Simulation summary

panichiite (N2H8SnCl6) was studied in r²SCAN+rVV10, where its volume equals 14.4 Å³ per atom. When it is measured, the volume is 14.99 Å³/atom (diffraction).
tetragonal TiLaAs [P4/nmm, no. 129] was studied in r²SCAN, where its volume equals 23.0 Å³ per atom.
orthorhombic ordered Ga0.5Al0.5Br2 [Pnna, no. 52] was studied in r²SCAN+rVV10, where its volume equals 30.6 Å³ per atom.
Within r²SCAN, orthorhombic Er2B2O5Cl2 [Pbam, no. 55] is found to have a volume of 17.6 Å³ per atom. As measured, Er2B2O5Cl2 (Pbam) has a volume of 17.85 Å³/atom (diffraction).
Within r²SCAN, triclinic Ba6Na [P-1, no. 2] is found to have a volume of 63.6 Å³ per atom.
Within r²SCAN+rVV10, monoclinic Y4SbAsSe2 [P2/m, no. 10] is found to have a volume of 25.4 Å³ per atom.
Within r²SCAN, Sc3Ga5 [Pnma] is found to have a volume of 18.0 Å³ per atom.
monoclinic NpHgTl2Br8 [P2/m, no. 10] was studied in r²SCAN+rVV10, where its volume equals 36.6 Å³ per atom.
V3SeI3Br4 [P1] was studied in r²SCAN+U+rVV10, where its volume equals 28.7 Å³ per atom.
hexagonal Zn6YBa2 [P6/mmm, no. 191] was studied in r²SCAN, where its volume equals 24.8 Å³ per atom.
monoclinic Sc4GeSbTe2 [P2/m, no. 10] was studied in r²SCAN, where its volume equals 24.5 Å³ per atom.
Within r²SCAN, tetragonal Rh3Ni4 [I4/mmm, no. 139] is found to have a volume of 12.2 Å³ per atom.
Within r²SCAN, monoclinic Pt2YB2 [C2/c, no. 15] is found to have a volume of 14.5 Å³ per atom.
orthorhombic Au2RuLa3 [Cmmm, no. 65] was studied in r²SCAN, where its volume equals 25.4 Å³ per atom.
orthorhombic IrMoSi [Pnma, no. 62] was studied in r²SCAN, where its volume equals 14.2 Å³ per atom.
Within r²SCAN, trigonal Sn6NiMgSr2 [P-3m1, no. 164] is found to have a volume of 26.8 Å³ per atom.